Simulation summary

Compound; Symmetry; System; Theory; Remark; Calculated band-gap energy [eV]; observed
ordered Ba0.5Sr0.5MgIn3; C222, orthorhombic; (001)-plane biaxial strain: -3%; r2SCAN meta-GGA; -; 0.00; -
CH3Cl; Cmc21, orthorhombic; under an applied pressure of 3 GPa; r2SCAN+D3(BJ); -; 6.04; -
W3Si4 (tungsten silicide); I4/mmm, tetragonal; -; HSE06 hybrid DFT; -; 0.00; -
Si3Sb4; C2/m; at 7.5 GPa; DFT-LDA; -; 0.00; -
oxovanadium(V) phosphate; P4/nmm, tetragonal; initial structure: P4/nmm; HSE06 hybrid DFT; doubtful: it relaxed to a cell whose proportions differ from the given one's by over 8%; 3.14; -
Mo5Ag2; C2/m; on the lattice of Mo5Cu2; HISS; -; 0.00; -
SrPb5Te6 (strontium lead telluride); C2/m, monoclinic; (001)-plane biaxial strain: +1.5%; HSE06 hybrid DFT; -; 1.48; -
ordered CuIn0.5Ga0.5Te2; I-42m, tetragonal; -; r2SCAN meta-GGA; -; 0.28; CuIn0.5Ga0.5Te2 (alloy, I-42d): band gap 1.27 eV (film, optical absorption)